Simulation summary

Ca₂Cu₂Ga intermetallic in Immm by PBEsol → logarithmically averaged phonon energy ħω_log 13.3 meV, λ × mean-squared phonon energy 73 meV²
O7 P1 V1 Zr1 in P2₁/c by r2SCAN → high-frequency dielectric constant ε_∞ 2.88, lowest optical phonon frequency 37 cm^-1, ω_max(Γ) with LO–TO splitting 1217 cm^-1, largest principal refractive index 1.72, largest principal component of the Born dynamical charge on zirconium 6.66 e
Ba2As in R-3m by LDA → enthalpy of formation -0.87 eV atom⁻¹
CaZr2Se4 in P2/m by r2SCAN → spectral width of the transparent region above the lowest plasmon frequency 0.30 eV, hyperbolic window width ΔE 0.87 eV, chroma 11, CIELAB lightness 61, a* -11, color coordinate b* 1
O13 P2 Si4 in P-1, pH: 7 by a Pourbaix diagram (r2SCAN, with tabulated energies of ions and oxides) → Pourbaix decomposition energy at pH 7 and 1.23 V 0.20 eV atom⁻¹, mole fraction of constituent elements other than O and H leached or evolved as gas at 1.23 V, pH 7 100 %, volume of oxygen-bearing solid decomposition products relative to the original volume at 1.23 V and pH 7 0.0
Cd1 Si1 Te4 Tl2 in I-42m by PBEsol → magnetic moment per atom 0.00 μB per atom
ordered Rb₁.₅Na₀.₅Pb₂O₃ in R3 by r2SCAN → calculated energy gap 2.13 eV
TiSe3 in Cmcm, temperature: 600, doping: 21 by a relaxation time of 10 fs in r2SCAN with spin-orbit coupling → n-type PF_max (600 K, τ = 10 fs) 85.8 μW/(cm K²), p-type PF_max (600 K, τ = 10 fs) 19.3 μW/(cm K²)
Cl5 Mo1 O1 Rb1 in Imm2 by r2SCAN+rVV10 → average volume per atom 28.6 Å³ per atom
sulvanite-type copper niobium selenide by r2SCAN+rVV10 → magnetic moment per atom 0.00 μB per atom
Be2 Li3 N5 in Pc by r2SCAN → enthalpy of formation -0.58 eV atom⁻¹
sodium mercury indium oxide (NaHg₂InO₄) in C2/m, gap: HSE06, wavelength: 589, thickness: 500 by r2SCAN with independent particles and HSE06's gap → difference in optical absorption threshold between polarizations 0.68 eV, abs. coeff. (589 nm) 0.00 per μm, photovoltaic efficiency limit for an absorber thickness of 500 nm 2.7 %, independent-particle electronic dielectric constant 4.39, Abbe number 18.5
B6 Ca1 Hg2 O12 in C2 by HSE06 (remark: without LO-TO splitting) → maximum zone-center phonon frequency (no LO-TO splitting) 1600 cm^-1
B2 O6 Rb1 Sb1 in Pmn2₁ by HSE06 → calculated energy gap 4.84 eV
barium gallium hydride (BaGaH₅) in P2₁ by r2SCAN → magnetic moment per atom 0.00 μB per atom
wurtzite GaN in P63mc by r2SCAN → conduction-band effective mass 0.19 m₀; vs experiment: electron mass = 0.2 m_e